First-principles data

Li4OBr2 (I4/mmm), +2.25% [110] uniaxial strain, lateral dimensions fixed by PET-MAD-S 1.6 (machine-learned potential) -> lowest optical phonon at the zone centre (negative if imaginary) 80.11 cm⁻¹
D03 Fe3Ga, under 2 GPa by r2SCAN meta-GGA -> lowest optical phonon at the zone centre (negative if imaginary) 186.0 cm⁻¹
VGeP (P4/nmm), on the lattice of TaGeP by HSE06 hybrid DFT -> lowest optical phonon at the zone centre (negative if imaginary) 74.85 cm⁻¹
Hf2V2CN2 (Imm2) by r2SCAN meta-GGA -> density 10.08 g/cm³, mean distance to the nearest neighbour 2.080 Å, lattice constant a 4.221 Å, lattice constant b 4.464 Å, lattice constant c 8.725 Å, mean distance from the V site to its first shell of neighbours 2.131 Å
AgMnInS3 (P1), +2% equibiaxial strain in (001), other strain components zero by DFT (PBEsol) -> highest zone-centre vibration of the computed cell 317.4 cm⁻¹, largest spin moment on one atom 4.040 μB, energy relative to the unstrained cell 7.215 meV/atom, mean in-plane stress, positive in tension 2.483 GPa
CaAlAs (I4/mmm) by optB86b-vdW (remark: without LO-TO splitting) -> top optical phonon 258 cm-1
1T-TaS2 (P-3m1), +2.4% biaxial strain in the (0001) plane by DFT-LDA -> volume 18.6 Å³/atom; vs measured: unstrained TaS2 (Fmm2): volume 35.06 Å³/atom (diffraction)
Ag2InGaO4 (R-3m), 2 + 2 superlattice by DFT-LDA (remark: doubtful: it includes the strain energy of another functional's geometry) -> energy of formation -1.28 eV/atom
LaEr2Ga (P4/mmm) by DFT (PBEsol) -> volume 27.5 Å³/atom
TiV5Sb2 (P-4m2) by HSE06 hybrid DFT -> lowest optical phonon at the zone centre (negative if imaginary) 96.27 cm⁻¹
Ag2HfCl2Br4 (C2/m) by rSCAN -> computed band gap 2.30 eV
B2 ruthenium aluminide (Pm-3m), uniaxial [111] strain of -4.5% by r2SCAN-L -> density of states within about 0.2 eV of the Fermi level 0.771 states/eV per atom, mean Fermi velocity 5.571 10⁵ m/s, Drude plasma energy (mean over directions) 7.823 eV, Drude plasma energy (in the basal plane) 7.764 eV, Drude plasma energy (along c) 7.941 eV, resistivity times mean free path, ρλ (mean over directions) 5.601 10⁻¹⁶ Ω m²